First-principles data

According to r²SCAN, HoScNb₂C₄ (Imma) has a ΔHf of -0.66 eV atom⁻¹.
According to optB86b-vdW, ScInS₂ (R3̄m) has a ΔHf of -1.42 eV atom⁻¹.
According to r2SCAN, from the optical spectrum, VWP₂ (P3̄m1) has a plasma frequency of the conduction electrons of 4.18 eV.
At the the Bethe-Salpeter equation (on r2SCAN's bands, from HSE06's gap) level, Sr₂SiS₃F₂ (Pnma) (gap: HSE06) shows a first optically allowed excitonic transition energy (using the HSE06 bandgap) of 4.01 eV.
At the r2SCAN with independent particles and r2SCAN's gap level, Ba₂RuH₆ (Fm3̄m) shows an electronic contribution to the relative permittivity at the independent-particle level of 4.62 and a variation of the optical absorption onset with polarisation of 0.00 eV.
At the r²SCAN level, CsNaRhH₅ (Ama2) shows a total magnetic moment per atom of 0.00 μ_B/atom.
At the r2SCAN+rVV10 level, Cs₃PdClF₄ (Cmcm) shows a ΔHf of -2.37 eV atom⁻¹.
At the r²SCAN level, ZrIrBi (F4̄3m) shows a density of 12.23 g/cc, a signed distance to the hull of all other phases (positive above) of -140 meV per atom and a cohesive energy (E_coh) of 5.82 eV atom⁻¹.
At the r²SCAN level, Pd₁₅P₂ (R3̄) shows a total magnetic moment per atom of 0.00 μ_B/atom.
When LiH (Fm-3m) is measured, the volume is 8.45 Å³/atom (diffraction). According to vdW-DF-cx, LiH (Fm-3m) has an atomic volume of 8.3 Å³/atom.
According to r2SCAN+rVV10, SrMg2Cd2 (I4/mmm) has a ΔHf of -0.22 eV atom⁻¹.
According to r2SCAN, from the optical spectrum, LiPt8Ga16 (Fm-3m) has a plasma frequency of the conduction electrons of 7.95 eV.
At the r²SCAN level, LiLuGe (P6̄2m) shows a density of 7.40 g/cc, a signed distance to the hull of all other phases (positive above) of -83 meV per atom, a cohesive energy (E_coh) of 4.02 eV atom⁻¹ and a density of states at the Fermi level of 0.05 per eV per atom.
According to Boltzmann equation in PET-MAD (on a structure that the potential relaxed and DFT didn't), KMgScF6 (F-43m) (temperature: 300) has a mean lattice thermal conductivity κL at room temperature (BTE, machine learning potential) of 5.10 W/(m·K), a κph at room temperature along the most thermally conductive direction, from the BTE using a machine learning potential (MLP) of 5.10 W/(m·K), a Boltzmann-transport lattice thermal conductivity κl along the poorest-conducting direction at room temperature from a machine-learned force field of 5.10 W/(m·K), a max/min LTC anisotropy at room temperature (MLIP-BTE) of 1.00, an average isotopically pure lattice thermal conductivity at room temperature (BTE, machine-learning potential) of 5.20 W/(m·K) and a phonon ⟨Γ/ω⟩ at room temperature (MLIP, BTE) of 3.0 %.
At the r²SCAN level, AgCuZnO₄ (Imma) shows an atomic volume of 12.1 Å³/atom.
At the HSE06 level, RbCuS (Cmcm) shows a total magnetic moment per atom of 0.00 μ_B/atom.
According to r²SCAN, ScBe2P2 (P-3m1) has a ΔHf of -0.82 eV atom⁻¹.
At the anisotropic Eliashberg theory in PBEsol level, Ti₂Ag (I4/mmm) shows a superconducting transition temperature from anisotropic Eliashberg theory of 0.0 K.
According to r2SCAN+rVV10, KMgBi (P4/nmm) has a density of 4.57 g/cc, a signed distance to the hull of all other phases (positive above) of -156 meV per atom and a cohesive energy (E_coh) of 2.38 eV atom⁻¹.
According to DD-r2SCANH with spin-orbit coupling, TiNbO₃N (P1̄) has a computed energy band gap of 2.99 eV.
At the HSE06 level, NaBaLuF6 (P312) shows a computed energy band gap of 8.63 eV.
At the AMSET without the carriers' screening of phonons (r2SCAN's bands fitted to HSE06's, with spin-orbit coupling) level, Th3P4-type Th₃As₄ (temperature: 600, bands: hse06, carriers: holes, doping: 19) shows a hole mobility at 600 K (AMSET) of 45 cm²/Vs, an AMSET hole mobility along the second-best axis at 600 K of 45 cm²/Vs, a relative contribution of polar optical phonons to hole scattering in the pure crystal at 600 K of 94 %, a hole POP scattering rate at 600 K (undoped crystal) of 60.1 per ps, an AMSET-calculated mobility at 600 K for a hole concentration of 10¹⁹ cm⁻³ of 41 cm²/Vs and a hole conductivity σp from AMSET (10¹⁹ holes/cm³, 600 K) of 67 S/cm.
At the r²SCAN level, ThNbGe (P4/nmm) shows a computed energy band gap of 0.00 eV.
According to GGA-PBE, LaRh₃Al₂ (P6/mmm) has a total magnetic moment per atom of 0.00 μ_B/atom.
At the r²SCAN level, LuPd₂Cd (P4/mmm) shows a ΔHf of -0.71 eV atom⁻¹.
At the r2SCAN+rVV10 level, YNiGa4Ge2 (R-3m) shows a total magnetic moment per atom of 0.00 μ_B/atom.
According to r²SCAN, CaPO₃ (C2/m) has a ΔHf of -2.89 eV atom⁻¹.
According to r2SCAN+rVV10, chromium oxybromide (CrOBr) (Pmmn) has a ΔHf of -1.80 eV atom⁻¹.
At the r²SCAN level, zirconium trihydride (ZrH₃) (Pm3̄n) shows a density of states at the Fermi level of 0.212 per eV per atom.
According to an independent-particle absorption spectrum (r2SCAN, shifted to HSE06's gap), Zn2GeMo2O8 (P63cm) has a 589 nm birefringence of 0.481, an index of refraction at 589 nm of 2.52 and a computed energy of the absorption threshold above the fundamental gap of 0.06 eV.
At the r²SCAN level, ScPtZnAl (F4̄3m) shows a total magnetic moment per atom of 0.00 μ_B/atom.
According to r2SCAN, averaged at 300 K, Zn₂SnGeO₆ (R3) has a mean hole effective mass mh* of 3.35 m0.